Relaxed structures from a DFT study of Ta on Sb's site in Sb2S3 (Pnma)

They can include metastable forms and reference structures, such as a clean host or a free molecule. Learned potentials proposed many of the starting structures, and made any amorphous part.

A periodic cell (S36Sb23Ta), relaxed in r2SCAN+rVV10 with forces of up to 0.12 eV/Å left:
60
Lattice="0 0 -11.2231 0 -11.4668 0 -11.522 0 0" pbc="T T T"
Sb -7.476 -10.525 -11.174
S -1.034 -0.772 -10.788
Sb -5.743 -7.013 -10.569
Sb -9.543 -7.019 -10.549
Sb -1.853 -6.858 -10.437
S -9.391 -1.419 -10.197
S -5.767 -1.365 -10.192
S -9.768 -9.43 -9.702
S -1.72 -9.239 -9.697
S -5.699 -9.283 -9.546
Sb -7.566 -2.539 -9.002
Sb -0.467 -2.346 -8.925
S -7.733 -6.424 -8.786
S -3.773 -6.374 -8.76
S -11.46 -6.3 -8.737
Sb -3.504 -2.646 -8.59
S -7.725 -0.588 -7.297
S -3.825 -0.538 -7.323
S -0.201 -0.485 -7.254
Sb -7.668 -8.369 -7.151
Sb -3.794 -8.359 -7.139
Sb -11.48 -8.301 -7.146
S -9.673 -3.502 -6.521
S -5.793 -3.516 -6.43
S -2.1 -3.429 -6.445
S -5.742 -7.202 -6.015
S -1.879 -7.146 -5.984
S -9.552 -7.196 -5.909
Sb -9.697 -1.243 -5.578
Sb -5.916 -1.224 -5.547
Sb -2.034 -1.125 -5.483
Sb -7.792 -4.556 -4.76
Sb -11.465 -4.591 -4.688
Sb -3.979 -4.574 -4.734
S -3.822 -9.931 -4.563
S -0.018 -9.934 -4.587
S -7.698 -10.023 -4.511
S -7.762 -2.25 -3.825
S -0.078 -2.285 -3.816
S -3.953 -2.363 -3.63
Sb -1.925 -8.741 -3.363
Sb -9.624 -8.928 -3.242
Sb -5.793 -8.912 -3.211
S -5.872 -5.251 -2.973
S -1.93 -5.243 -2.996
S -9.659 -5.147 -2.99
S -1.781 -10.752 -1.85
S -5.68 -11.004 -1.807
S -9.743 -10.949 -1.67
Sb -1.957 -3.203 -1.606
Sb -5.787 -3.206 -1.482
Sb -9.652 -3.041 -1.213
S -0.001 -8.031 -1.131
S -7.625 -8.141 -1
S -3.827 -8.043 -1.039
S -7.792 -4.375 -0.187
S -3.838 -4.214 -0.221
S -0.048 -4.248 -0.168
Sb -3.663 -10.341 -0.092
Ta -11.441 -10.179 -0.104

A periodic cell (S36Sb23Ta, charge -1, atomic moments summing to 0.7 μB), relaxed in r2SCAN+rVV10:
60
Lattice="0 0 -11.2231 0 -11.4668 0 -11.522 0 0" pbc="T T T"
Ta -0.04 -10.547 -11.208
Sb -9.731 -6.945 -10.648
Sb -1.867 -6.944 -10.619
Sb -5.788 -6.893 -10.505
S -5.798 -1.17 -10.394
S -9.973 -0.922 -10.44
S -1.642 -0.933 -10.382
S -9.795 -9.271 -9.706
S -1.775 -9.276 -9.691
S -5.796 -9.168 -9.553
Sb -7.3 -2.625 -9.053
Sb -0.018 -2.263 -9.097
Sb -4.349 -2.632 -8.992
S -7.773 -6.322 -8.815
S -3.798 -6.35 -8.794
S -0.02 -6.277 -8.807
Sb -7.719 -8.299 -7.266
S -7.559 -0.656 -7.304
S -3.994 -0.658 -7.31
S -11.505 -0.49 -7.272
Sb -3.841 -8.331 -7.238
Sb -0.006 -8.276 -7.244
S -1.922 -3.526 -6.557
S -9.578 -3.534 -6.53
S -5.746 -3.567 -6.258
S -9.607 -7.163 -5.99
S -5.767 -7.225 -6.028
S -1.928 -7.182 -5.991
Sb -1.94 -1.256 -5.632
Sb -9.547 -1.243 -5.638
Sb -5.761 -1.203 -5.494
Sb -11.509 -4.556 -4.849
Sb -7.686 -4.627 -4.743
Sb -3.805 -4.628 -4.743
S -7.773 -10.002 -4.553
S -3.834 -10.011 -4.563
S -0.043 -9.988 -4.603
S -0.004 -2.297 -3.833
S -7.735 -2.37 -3.73
S -3.766 -2.36 -3.738
Sb -9.69 -8.871 -3.307
Sb -5.806 -8.906 -3.339
Sb -1.923 -8.873 -3.321
S -5.74 -5.276 -2.996
S -9.654 -5.216 -2.973
S -1.854 -5.221 -2.964
S -5.789 -10.917 -1.853
S -9.751 -10.872 -1.748
S -1.841 -10.878 -1.743
Sb -5.745 -3.173 -1.624
Sb -9.628 -3.14 -1.59
Sb -1.891 -3.147 -1.568
S -7.691 -7.988 -1.094
S -3.882 -8 -1.081
S -0.035 -8.178 -1.007
S -7.648 -4.202 -0.269
S -11.504 -4.198 -0.193
S -3.847 -4.203 -0.25
Sb -7.739 -10.255 -0.093
Sb -3.853 -10.273 -0.106

A periodic cell (S72Sb47Ta, charge +2), relaxed in r2SCAN+rVV10:
120
Lattice="0 11.4668 -11.2231 0 -11.4668 -11.2231 -11.522 0 -11.2231" pbc="T T T"
Sb -11.517 3.164 -29.536
Sb -9.691 -1.161 -28.04
S -7.69 1.455 -27
S -7.695 -2.253 -26.386
Sb -9.595 2.557 -25.709
S -9.621 -5.191 -25.58
S -9.724 6.216 -25.49
S -9.615 0.527 -24.208
S -5.795 0.49 -24.217
Sb -9.638 -3.183 -24.008
Sb -5.832 -3.237 -23.981
S -11.413 -8.035 -23.62
S -7.667 3.44 -23.436
S -11.512 3.466 -23.419
S -7.742 -4.321 -22.739
S -7.791 7.241 -22.734
Ta -11.458 -10.154 -22.62
Sb -7.692 1.158 -22.465
Sb -3.864 1.154 -22.494
Sb -11.519 1.196 -22.448
Sb -5.664 4.521 -21.762
S -10.461 10.638 -21.808
Sb -9.53 -6.882 -21.675
Sb -9.527 4.592 -21.67
S -5.863 -1.458 -21.356
S -9.623 -1.434 -21.405
S -2.261 -1.458 -21.349
S -1.666 2.038 -20.953
S -9.737 -9.238 -20.91
S -5.676 2.238 -20.773
S -9.568 2.326 -20.675
Sb -0.195 -2.261 -20.224
Sb -4.038 -2.634 -20.059
Sb -7.765 -2.54 -20.108
S -3.688 5.061 -20.007
S -7.568 5.192 -19.965
S -7.741 -6.307 -19.93
S -3.83 -6.278 -19.877
S -11.495 5.248 -19.893
Sb -7.551 8.973 -19.903
S -7.835 11.073 -18.655
S -11.508 -0.531 -18.591
S -7.753 -0.559 -18.54
S -3.975 -0.599 -18.525
S -0.155 -0.43 -18.514
Sb -11.484 3.181 -18.453
Sb -7.625 3.17 -18.443
Sb -7.708 -8.312 -18.348
Sb -3.783 3.101 -18.324
S -5.927 8.145 -18.119
S -1.985 -3.45 -17.814
S -9.67 8.042 -17.825
S -9.656 -3.485 -17.744
S -5.889 -3.495 -17.72
S -5.805 -7.221 -17.154
S -9.519 4.282 -17.186
S -5.66 4.274 -17.2
S -1.91 -7.266 -17.087
S -9.636 -7.165 -17.111
S -1.906 4.292 -17.111
Sb -5.792 10.348 -16.895
Sb -9.672 -1.194 -16.796
Sb -5.836 -1.215 -16.776
Sb -2.027 -1.196 -16.778
Sb -0.124 -4.55 -16.131
Sb -7.86 6.929 -16.096
Sb -7.737 -4.614 -15.973
Sb -3.926 -4.604 -16.018
Sb -3.889 6.849 -15.945
S -11.439 1.442 -15.825
S -7.625 1.456 -15.794
S -3.814 1.451 -15.768
S -0.006 1.477 -15.755
S -3.813 -10.075 -15.726
S -4.003 9.213 -15.232
S -0.047 -2.305 -15.091
S -7.766 -2.363 -14.95
S -3.91 -2.341 -15.035
Sb -1.842 -8.952 -14.579
Sb -9.538 2.617 -14.604
Sb -5.739 -8.936 -14.494
Sb -5.733 2.541 -14.488
Sb -1.909 2.563 -14.465
S -1.955 -5.23 -14.32
S -5.817 6.237 -14.303
S -2.075 6.277 -14.291
S -5.8 -5.269 -14.244
S -5.731 0.519 -12.972
S -1.913 0.536 -12.965
S -9.624 0.65 -13.005
S -1.674 -10.947 -12.873
Sb -9.701 -3.18 -12.882
Sb -1.962 -3.208 -12.794
Sb -5.83 -3.22 -12.738
Sb -2.034 8.294 -12.701
S -3.801 -8.073 -12.297
S -3.835 3.441 -12.168
S -7.63 3.455 -12.21
S -3.832 -4.32 -11.495
S -0.006 -4.295 -11.55
S -3.945 7.139 -11.459
S -0.15 7.218 -11.515
Sb -7.677 1.179 -11.246
Sb -3.836 1.164 -11.204
Sb -1.821 -7.015 -10.467
Sb -5.706 4.527 -10.466
Sb -1.863 4.586 -10.4
S -1.872 -1.432 -10.185
S -5.719 -1.495 -10.128
S -5.778 2.264 -9.455
S -1.9 2.308 -9.415
Sb -3.771 -2.565 -8.929
Sb -0.008 -2.55 -8.903
S 0 -6.32 -8.719
S -3.815 -0.508 -7.417
Sb -3.837 3.147 -7.203
S -1.929 -3.44 -6.626
Sb -1.97 -1.167 -5.678
Sb -0.042 -4.528 -4.886
S -0.09 -2.311 -3.811

A periodic cell (S72Sb47Ta), relaxed in r2SCAN+rVV10:
120
Lattice="0 11.4668 -11.2231 0 -11.4668 -11.2231 -11.522 0 -11.2231" pbc="T T T"
S -11.385 -0.474 -29.774
Sb -11.519 3.172 -29.539
Sb -9.612 -1.143 -28.003
S -7.702 1.468 -26.987
S -7.692 -2.373 -26.121
Sb -9.603 2.55 -25.683
S -9.686 -5.238 -25.474
S -9.655 6.214 -25.525
S -9.615 0.513 -24.199
S -5.781 0.485 -24.223
Sb -9.669 -3.208 -24.005
Sb -5.805 -3.223 -23.998
S -11.438 -7.989 -23.645
S -7.661 3.414 -23.435
S -7.755 -4.287 -22.707
S -11.488 7.22 -22.684
S -7.765 7.235 -22.723
Ta -11.465 -10.105 -22.587
Sb -3.777 1.079 -22.514
Sb -7.643 1.15 -22.424
S -10.531 10.668 -22.112
Sb -5.672 4.506 -21.762
Sb -9.553 -6.862 -21.708
Sb -9.561 4.579 -21.648
S -2.201 -1.436 -21.47
S -5.88 -1.444 -21.398
S -9.71 -1.442 -21.347
S -1.676 2.061 -20.965
S -9.762 -9.236 -20.946
S -5.707 2.246 -20.735
S -9.586 2.303 -20.668
Sb -3.932 -2.586 -20.236
Sb -11.053 9.142 -20.221
Sb -7.783 -2.532 -20.108
S -3.691 5.078 -20.02
S -7.616 5.203 -19.963
S -7.761 -6.342 -19.949
S -3.853 -6.278 -19.912
S -11.519 5.232 -19.921
Sb -7.924 8.809 -19.946
S -3.878 -0.571 -18.602
S -7.732 -0.499 -18.605
Sb -7.643 3.167 -18.476
S -7.751 10.88 -18.54
Sb -11.513 3.179 -18.443
Sb -7.723 -8.338 -18.332
Sb -3.784 3.131 -18.335
S -1.925 -3.483 -17.824
S -9.67 -3.418 -17.847
S -5.847 -3.447 -17.794
S -9.568 7.998 -17.672
S -5.791 7.958 -17.671
S -5.829 -7.203 -17.18
S -9.562 4.301 -17.232
S -5.668 4.295 -17.22
S -9.637 -7.163 -17.125
S -1.949 -7.224 -17.136
S -1.892 4.315 -17.118
Sb -5.804 -1.142 -16.901
Sb -9.66 -1.189 -16.814
Sb -1.98 -1.235 -16.847
Sb -5.769 10.231 -16.75
Sb -7.709 -4.528 -16.078
Sb -3.881 -4.537 -16.106
Sb -0.111 -4.577 -16.019
Sb -7.725 6.871 -15.971
Sb -3.881 6.889 -15.934
S -11.483 1.507 -15.825
S -7.649 1.507 -15.819
S -3.815 1.467 -15.786
S -0.005 1.487 -15.759
S -3.822 -10.031 -15.727
S -7.75 -2.275 -15.072
S -3.866 -2.262 -15.135
S -0.064 -2.323 -15.026
S -3.884 9.179 -14.982
Sb -1.884 -8.879 -14.578
Sb -9.564 2.717 -14.649
Sb -5.747 -8.927 -14.468
Sb -5.737 2.573 -14.535
Sb -1.908 2.566 -14.456
S -5.813 -5.165 -14.32
S -2.013 -5.212 -14.296
S -5.756 6.174 -14.197
S -1.922 6.303 -14.21
S -9.66 0.736 -13.094
S -5.757 0.54 -13.022
S -1.931 0.527 -12.974
S -1.73 -10.885 -12.913
Sb -9.657 -3.204 -12.907
Sb -1.995 -3.18 -12.764
Sb -5.84 -3.172 -12.715
Sb -1.939 8.395 -12.543
S -3.825 -8.07 -12.275
S -3.854 3.433 -12.193
S -0.007 3.432 -12.204
S -7.651 3.476 -12.246
S -3.91 -4.303 -11.495
S -0.123 -4.269 -11.479
S -3.844 7.139 -11.451
Sb -7.715 1.157 -11.355
Sb -3.877 1.156 -11.194
Sb 0 1.158 -11.24
Sb -1.828 -6.98 -10.519
Sb -5.74 4.529 -10.503
Sb -1.906 4.581 -10.439
S -5.919 -1.448 -10.138
S -2.052 -1.435 -10.13
S -5.809 2.264 -9.502
S -1.939 2.3 -9.449
Sb -4.017 -2.521 -8.926
Sb -0.112 -2.539 -8.858
S -0.005 -6.32 -8.737
S -3.949 -0.54 -7.318
S -0.099 -0.514 -7.349
Sb -3.863 3.155 -7.227
S -2 -3.453 -6.544
Sb -1.988 -1.183 -5.606
Sb -0.117 -4.562 -4.755
S -0.033 -2.264 -3.836

A periodic cell (S72Sb47Ta, charge -2, atomic moments summing to 1.2 μB), relaxed in r2SCAN+rVV10:
120
Lattice="0 11.4668 -11.2231 0 -11.4668 -11.2231 -11.522 0 -11.2231" pbc="T T T"
S -11.38 -0.55 -29.731
Sb -9.614 -1.154 -27.973
S -7.747 1.447 -26.97
S -7.661 -2.409 -26.049
Sb -9.637 2.52 -25.67
S -9.673 6.244 -25.501
S -9.678 -5.248 -25.41
S -9.645 0.503 -24.156
S -5.813 0.469 -24.185
Sb -9.66 -3.195 -23.974
Sb -5.792 -3.208 -23.978
S -11.504 -7.918 -23.529
S -7.702 3.41 -23.407
S -7.723 -4.272 -22.686
S -11.498 7.212 -22.665
S -7.823 7.269 -22.685
Ta -11.446 -10.201 -22.55
Sb -7.618 1.148 -22.418
Sb -3.67 1.095 -22.412
S -10.519 10.586 -22.026
Sb -9.653 -6.87 -21.791
Sb -5.662 4.516 -21.689
Sb -9.594 4.565 -21.613
S -5.879 -1.444 -21.35
S -2.218 -1.43 -21.431
S -9.707 -1.449 -21.314
S -1.689 2.133 -20.974
S -9.763 -9.2 -20.902
S -5.756 2.269 -20.663
S -9.622 2.306 -20.616
Sb -3.943 -2.611 -20.211
Sb -11.04 9.042 -20.174
Sb -7.787 -2.541 -20.079
S -3.755 5.098 -19.979
S -7.769 -6.329 -19.939
S -3.875 -6.266 -19.866
S -7.673 5.232 -19.916
Sb -7.974 8.727 -19.859
S -3.86 -0.587 -18.572
S -7.721 -0.504 -18.58
Sb -7.668 3.189 -18.451
S -7.784 10.841 -18.522
Sb -3.805 3.155 -18.355
Sb -0.016 3.192 -18.402
Sb -7.743 -8.308 -18.347
S -1.933 -3.525 -17.75
S -9.681 -3.402 -17.833
S -5.847 -3.448 -17.76
S -5.808 7.932 -17.632
S -9.546 7.954 -17.585
S -9.602 4.305 -17.181
S -5.696 4.281 -17.175
S -9.663 -7.162 -17.144
S -5.851 -7.204 -17.134
S -1.977 -7.216 -17.095
S -1.908 4.306 -17.133
Sb -5.801 -1.141 -16.875
Sb -1.994 -1.263 -16.807
Sb -9.672 -1.177 -16.79
Sb -5.761 10.205 -16.713
Sb -3.924 -4.54 -16.051
Sb -7.735 -4.532 -16.036
Sb -0.133 -4.613 -15.944
Sb -7.721 6.84 -15.925
Sb -3.858 6.865 -15.9
S -3.825 1.444 -15.751
S -7.666 1.498 -15.79
S -3.869 -10.054 -15.692
S -0.026 1.444 -15.735
S -7.781 -2.251 -15.072
S -3.885 -2.261 -15.082
S -0.075 -2.35 -14.965
S -3.879 9.179 -14.984
Sb -9.586 2.696 -14.62
Sb -1.935 -8.895 -14.534
Sb -5.748 2.556 -14.506
Sb -5.797 -8.966 -14.425
Sb -1.926 2.53 -14.434
S -5.863 -5.13 -14.267
S -2.048 -5.219 -14.234
S -1.918 6.327 -14.19
S -5.705 6.178 -14.144
S -9.655 0.706 -13.075
S -5.781 0.534 -12.987
S -1.759 -10.876 -12.885
Sb -9.697 -3.153 -12.867
S -1.942 0.506 -12.931
Sb -2.016 -3.17 -12.725
Sb -5.888 -3.119 -12.64
Sb -1.94 8.448 -12.447
S -3.861 -8.06 -12.227
S -3.869 3.424 -12.175
S -0.031 3.422 -12.163
S -7.668 3.471 -12.217
S -3.962 -4.291 -11.471
S -0.126 -4.254 -11.451
S -3.808 7.145 -11.401
Sb -7.801 1.143 -11.335
Sb -3.919 1.167 -11.166
Sb -0.021 1.156 -11.196
Sb -1.845 -6.89 -10.608
Sb -5.838 4.545 -10.428
Sb -1.968 4.568 -10.395
S -5.932 -1.476 -10.103
S -2.071 -1.457 -10.102
S -5.813 2.278 -9.45
S -1.973 2.296 -9.398
Sb -4.035 -2.561 -8.92
S -0.035 -6.289 -8.765
Sb -0.117 -2.548 -8.821
S -0.035 5.244 -8.665
S -0.12 -0.5 -7.351
S -3.98 -0.565 -7.305
Sb -3.895 3.166 -7.184
Sb -0.025 3.2 -7.189
S -2.003 -3.449 -6.539
Sb -1.995 -1.176 -5.605
Sb -0.132 -4.559 -4.739
S 0.001 1.494 -4.545
S -0.044 -2.247 -3.838

A periodic cell (S72Sb47Ta, charge -1, atomic moments summing to 0.6 μB), relaxed in r2SCAN+rVV10:
120
Lattice="0 11.4668 -11.2231 0 -11.4668 -11.2231 -11.522 0 -11.2231" pbc="T T T"
S -11.388 -0.542 -29.741
Sb -9.614 -1.165 -27.974
S -7.719 1.45 -26.976
S -7.667 -2.401 -26.075
Sb -9.613 2.521 -25.673
S -9.666 6.217 -25.503
S -9.669 -5.26 -25.426
S -9.622 0.496 -24.171
S -5.787 0.463 -24.2
Sb -9.657 -3.213 -23.981
Sb -5.79 -3.225 -23.98
S -11.478 -7.946 -23.591
S -7.678 3.401 -23.418
S -7.726 -4.29 -22.689
S -11.493 7.197 -22.667
S -7.802 7.243 -22.692
Ta -11.435 -10.203 -22.621
Sb -11.507 1.148 -22.417
Sb -7.604 1.131 -22.435
Sb -3.683 1.097 -22.443
S -10.549 10.589 -22.061
Sb -9.582 -6.899 -21.759
Sb -5.651 4.506 -21.704
Sb -9.565 4.556 -21.63
S -5.876 -1.451 -21.362
S -2.213 -1.44 -21.442
S -9.704 -1.46 -21.32
S -9.757 -9.254 -20.954
S -1.652 2.114 -21.002
S -5.698 2.237 -20.707
S -9.593 2.292 -20.633
Sb -3.934 -2.609 -20.217
Sb -11.049 9.059 -20.189
Sb -7.779 -2.549 -20.084
S -7.758 -6.359 -19.951
S -3.717 5.076 -20.002
S -3.872 -6.298 -19.886
S -7.617 5.194 -19.937
Sb -7.954 8.745 -19.893
S -3.866 -0.592 -18.575
S -7.721 -0.516 -18.577
S -7.773 10.839 -18.521
Sb -3.788 3.138 -18.37
Sb -11.512 3.175 -18.436
Sb -7.639 3.158 -18.445
Sb -0.003 3.173 -18.363
Sb -7.733 -8.337 -18.337
S -5.845 -3.463 -17.762
S -1.926 -3.527 -17.766
S -9.674 -3.421 -17.825
S -5.798 7.935 -17.642
S -9.554 7.955 -17.605
S -5.843 -7.217 -17.152
S -9.561 4.294 -17.212
S -5.668 4.268 -17.185
S -9.648 -7.169 -17.136
S -1.96 -7.23 -17.115
S -1.887 4.301 -17.134
Sb -5.795 -1.16 -16.869
Sb -1.985 -1.262 -16.825
Sb -9.666 -1.191 -16.796
Sb -5.771 10.207 -16.724
Sb -3.91 -4.553 -16.064
Sb -0.115 -4.612 -15.967
Sb -7.725 -4.546 -16.041
Sb -7.725 6.842 -15.932
Sb -3.873 6.872 -15.908
S -3.807 1.432 -15.762
S -11.483 1.514 -15.802
S -7.647 1.495 -15.794
S -3.836 -10.042 -15.706
S -0.008 1.445 -15.745
S -7.768 -2.274 -15.063
S -3.878 -2.279 -15.088
S -0.07 -2.355 -14.982
S -3.874 9.174 -14.978
Sb -1.89 -8.877 -14.553
Sb -9.561 2.711 -14.611
Sb -5.724 2.548 -14.512
Sb -5.765 -8.956 -14.428
Sb -1.909 2.526 -14.45
S -5.844 -5.166 -14.275
S -2.033 -5.229 -14.25
S -5.723 6.162 -14.158
S -1.922 6.304 -14.19
S -9.646 0.715 -13.076
S -5.745 0.513 -13
S -1.738 -10.915 -12.928
Sb -9.684 -3.181 -12.876
S -1.915 0.503 -12.944
Sb -5.87 -3.156 -12.673
Sb -2.007 -3.187 -12.733
Sb -1.937 8.4 -12.492
S -3.824 -8.073 -12.271
S -7.645 3.44 -12.242
S -3.843 3.413 -12.175
S -0.007 3.416 -12.166
S -3.945 -4.305 -11.473
S -0.116 -4.271 -11.456
S -3.823 7.128 -11.414
Sb -7.707 1.132 -11.312
Sb -3.864 1.139 -11.19
Sb -1.806 -6.921 -10.627
Sb -5.771 4.514 -10.46
Sb -1.921 4.556 -10.41
S -5.939 -1.476 -10.104
S -2.061 -1.462 -10.104
S -5.811 2.239 -9.486
S -1.948 2.283 -9.412
Sb -4.032 -2.554 -8.91
S -0.001 -6.329 -8.773
Sb -0.114 -2.556 -8.824
S -0.008 5.232 -8.674
S -3.964 -0.562 -7.304
S -0.105 -0.512 -7.345
Sb -3.875 3.143 -7.183
S -2.002 -3.459 -6.538
Sb -1.99 -1.188 -5.603
Sb -0.122 -4.567 -4.734
S -0.042 -2.262 -3.824

A periodic cell (S72Sb47Ta, charge +1, atomic moments summing to 0.6 μB), relaxed in r2SCAN+rVV10:
120
Lattice="0 11.4668 -11.2231 0 -11.4668 -11.2231 -11.522 0 -11.2231" pbc="T T T"
Sb -9.72 -1.154 -28.067
S -7.718 1.467 -27.012
S -7.703 -2.236 -26.417
Sb -9.621 2.552 -25.717
S -9.61 -5.181 -25.577
S -9.757 6.236 -25.488
S -9.626 0.534 -24.205
S -5.795 0.507 -24.218
Sb -9.637 -3.173 -24.015
Sb -5.846 -3.224 -23.987
S -11.468 -7.988 -23.577
S -7.689 3.456 -23.449
S -11.519 -4.278 -22.772
S -7.739 -4.314 -22.743
S -7.84 7.274 -22.725
Ta -11.425 -10.227 -22.597
Sb -7.644 1.175 -22.492
Sb -3.747 1.191 -22.461
Sb -11.506 1.207 -22.441
S -10.484 10.577 -21.801
Sb -9.587 -6.904 -21.745
Sb -9.536 4.592 -21.687
Sb -5.657 4.558 -21.715
S -9.617 -1.423 -21.395
S -5.876 -1.436 -21.354
S -2.27 -1.439 -21.343
S -1.663 2.128 -21.008
S -9.737 -9.247 -20.922
S -5.677 2.263 -20.77
S -9.587 2.345 -20.664
Sb -0.228 -2.322 -20.223
Sb -4.051 -2.624 -20.076
Sb -7.767 -2.534 -20.107
S -7.758 -6.305 -19.959
S -3.716 5.09 -20.019
S -7.581 5.21 -19.965
S -3.875 -6.26 -19.89
Sb -7.583 8.994 -19.925
S -7.878 11.092 -18.673
S -11.513 -0.515 -18.599
S -7.753 -0.56 -18.526
S -3.986 -0.606 -18.512
S -0.196 -0.465 -18.524
Sb -11.5 3.211 -18.466
Sb -7.727 -8.283 -18.365
Sb -3.798 3.141 -18.393
Sb -7.638 3.183 -18.437
Sb -0.012 3.199 -18.381
S -5.95 8.172 -18.139
S -2.03 -3.478 -17.757
S -9.697 8.04 -17.833
S -9.667 -3.465 -17.739
S -5.889 -3.5 -17.691
S -9.536 4.314 -17.209
S -5.673 4.27 -17.192
S -1.914 4.311 -17.153
S -5.829 -7.196 -17.148
S -1.936 -7.227 -17.105
S -9.662 -7.143 -17.139
Sb -5.818 10.371 -16.908
Sb -9.691 -1.174 -16.785
Sb -5.85 -1.212 -16.762
Sb -2.043 -1.199 -16.769
Sb -0.15 -4.56 -16.112
Sb -7.879 6.94 -16.116
Sb -3.945 -4.609 -16.003
Sb -3.91 6.87 -15.966
Sb -7.752 -4.619 -15.946
S -3.82 1.431 -15.769
S -11.451 1.471 -15.822
S -7.651 1.469 -15.792
S -0.021 1.466 -15.773
S -3.827 -10.06 -15.729
S -4.023 9.241 -15.261
S -0.054 -2.309 -15.083
S -3.933 -2.351 -14.996
S -7.794 -2.352 -14.95
Sb -1.846 -8.942 -14.55
Sb -9.558 2.643 -14.575
Sb -5.76 -8.94 -14.497
Sb -5.741 2.537 -14.507
Sb -1.929 2.544 -14.488
S -1.961 -5.233 -14.295
S -5.825 6.257 -14.32
S -2.098 6.3 -14.307
S -5.841 -5.254 -14.214
S -5.733 0.511 -12.985
S -1.907 0.538 -12.96
S -9.635 0.646 -13.02
S -1.686 -10.955 -12.898
Sb -9.731 -3.147 -12.873
Sb -1.976 -3.195 -12.793
Sb -5.866 -3.186 -12.736
Sb -2.063 8.314 -12.713
S -3.798 -8.049 -12.31
S -7.644 3.428 -12.24
S -3.85 3.441 -12.187
S -0.006 3.478 -12.186
S -3.865 -4.29 -11.506
S -3.964 7.157 -11.465
S -0.187 7.226 -11.531
Sb -7.677 1.156 -11.268
Sb -3.841 1.179 -11.214
Sb -1.81 -6.916 -10.632
Sb -5.753 4.533 -10.459
Sb -1.894 4.59 -10.412
S -1.878 -1.432 -10.187
S -5.742 -1.477 -10.128
S -5.798 2.263 -9.468
S -1.926 2.321 -9.414
Sb -3.786 -2.555 -8.93
Sb -0.011 -2.545 -8.897
S -0.003 -6.302 -8.784
S -0.008 5.266 -8.69
S -3.828 -0.487 -7.436
Sb -3.855 3.178 -7.194
S -1.941 -3.412 -6.647
Sb -1.988 -1.137 -5.693
Sb -0.053 -4.512 -4.897
S -0.118 -2.291 -3.825

A periodic cell (S36Sb23Ta, charge +2), relaxed in r2SCAN+rVV10 with forces of up to 0.19 eV/Å left:
60
Lattice="0 0 -11.2231 0 -11.4668 0 -11.522 0 0" pbc="T T T"
Sb -5.69 -6.946 -10.576
Sb -9.473 -6.799 -10.416
Sb -1.904 -6.813 -10.354
S -9.63 -1.388 -10.195
S -5.779 -1.427 -10.217
S -1.934 -1.42 -10.193
S -9.785 -9.244 -9.752
S -1.66 -9.26 -9.736
S -5.733 -9.22 -9.542
Sb -0.005 -2.528 -8.953
Sb -7.702 -2.506 -8.942
Sb -3.847 -2.529 -8.943
S -3.755 -6.352 -8.685
S -7.695 -6.337 -8.702
S -11.487 -6.247 -8.657
S -7.68 -0.526 -7.381
S -3.846 -0.54 -7.387
S -0.004 -0.539 -7.376
Sb -7.64 -8.393 -7.16
Sb -3.81 -8.415 -7.15
Sb -11.482 -8.332 -7.188
S -9.582 -3.464 -6.623
S -5.755 -3.464 -6.625
S -1.925 -3.468 -6.626
S -5.72 -7.241 -6.023
S -1.883 -7.268 -5.896
S -9.553 -7.245 -5.9
Sb -1.923 -1.207 -5.657
Sb -9.608 -1.207 -5.649
Sb -5.761 -1.211 -5.637
Sb -3.821 -4.552 -4.866
Sb -11.51 -4.546 -4.85
Sb -7.672 -4.546 -4.873
S -11.504 -10.037 -4.634
S -7.662 -10.031 -4.551
S -3.832 -10.048 -4.561
S -11.518 -2.289 -3.874
S -7.659 -2.306 -3.858
S -3.858 -2.307 -3.862
Sb -1.903 -8.866 -3.467
Sb -9.589 -8.846 -3.475
Sb -5.737 -8.908 -3.235
S -5.745 -5.27 -3.119
S -9.587 -5.185 -3.116
S -1.905 -5.19 -3.114
S -5.736 -10.943 -1.761
S -9.784 -10.789 -1.661
S -1.685 -10.799 -1.641
Sb -5.737 -3.281 -1.599
Sb -9.574 -3.176 -1.58
Sb -1.903 -3.179 -1.572
S -11.504 -7.746 -1.31
S -7.631 -7.978 -1.003
S -3.837 -8.003 -1.015
Ta -11.491 -9.726 -0.304
S -7.691 -4.336 -0.293
S -3.783 -4.335 -0.296
S -11.495 -4.248 -0.296
Sb -7.677 -10.268 -0.022
Sb -3.818 -10.283 -0.025

A periodic cell (S36Sb23Ta, charge +2), relaxed in r2SCAN+rVV10:
60
Lattice="0 0 -11.2231 0 -11.4668 0 -11.522 0 0" pbc="T T T"
Ta -0.019 -10.616 -11.086
Sb -1.821 -7.055 -10.511
Sb -9.662 -7.039 -10.534
Sb -5.739 -6.993 -10.471
S -9.984 -1.044 -10.382
S -1.66 -1.104 -10.32
S -5.768 -1.444 -10.12
S -9.775 -9.39 -9.628
S -1.733 -9.412 -9.618
S -5.756 -9.283 -9.516
Sb -0.008 -2.365 -8.928
S -7.735 -6.399 -8.779
S -3.762 -6.417 -8.763
Sb -3.885 -2.396 -8.759
S -11.511 -6.334 -8.737
Sb -7.601 -2.43 -8.71
S -7.766 -0.381 -7.355
S -3.783 -0.379 -7.353
S -0.005 -0.471 -7.289
Sb -11.495 -8.289 -7.094
Sb -7.682 -8.325 -7.14
Sb -3.803 -8.341 -7.119
S -5.773 -3.249 -7.009
S -9.59 -3.389 -6.6
S -1.925 -3.384 -6.618
S -9.567 -7.176 -5.889
S -5.736 -7.237 -5.944
S -1.9 -7.183 -5.883
Sb -5.78 -1.064 -5.621
Sb -1.925 -1.131 -5.553
Sb -9.629 -1.126 -5.545
Sb -0.008 -4.488 -4.991
Sb -7.724 -4.575 -4.78
Sb -3.81 -4.593 -4.754
S -11.518 -10.023 -4.557
S -7.712 -10.067 -4.47
S -3.805 -10.068 -4.466
S -3.938 -2.266 -3.954
S -7.595 -2.265 -3.94
S -0.005 -2.281 -3.879
Sb -9.645 -8.951 -3.195
Sb -5.764 -8.974 -3.229
Sb -1.869 -8.959 -3.198
S -9.572 -5.181 -3.15
S -5.755 -5.22 -3.054
S -1.945 -5.174 -3.147
S -5.767 -11.024 -1.755
S -9.762 -10.978 -1.675
S -1.747 -10.988 -1.656
Sb -9.593 -3.172 -1.582
Sb -1.927 -3.156 -1.564
Sb -5.754 -3.201 -1.508
S -7.687 -8.116 -1.009
S -3.828 -8.12 -1.014
S -11.513 -8.327 -0.944
S 0.001 -4.286 -0.378
S -7.714 -4.255 -0.272
S -3.787 -4.255 -0.27
Sb -7.696 -10.373 -0.006
Sb -3.884 -10.369 -0.009
